PBEsol run on RbAgGaF₅ (Pmmm) (remark: without LO-TO splitting) finished: highest zone-center phonon frequency = 545 cm⁻¹
PBEsol run on antiperovskite Sc₃InN finished: volume = 17.2 Å³ per atom [expt.: volume = 17.60 Å³/atom (diffraction)]
HSE06+D3(BJ) run on beta-gallium monosulfide (P6₃/mmc), -2.25% axial strain in the [0001] direction finished: calculated band gap = 2.24 eV [expt.: unstrained GaS (P63/mmc): band gap = 2.5 eV]
PBEsol run on ordered MgS₀.₂₅Se₀.₇₅ (Cm) finished: formation energy = -1.27 eV per atom
PBEsol run on Hf2WB2 (P4/mbm) finished: volume = 13.1 Å³ per atom
MS0 run on Li₂AlF₅ (P4/mmm) (remark: doubtful) finished: hole mass (harmonic mean over directions) = 2.727 m_e
PBEsol run on Ta2TiAlN2 (P4/nmm) finished: elastic constant C33 = 182.8 GPa, elastic constant C44 = 133.4 GPa, Poisson's ratio (Hill average) = 0.269, longitudinal speed of sound in a polycrystal = 5.727 km/s, transverse speed of sound in a polycrystal = 3.222 km/s, elastic Debye temperature = 463.1 K
r²SCAN-L run on Li₃Ag₂AuAt₆ (P31m) (remark: doubtful: it includes the strain energy of another functional's geometry) finished: formation energy = -0.76 eV per atom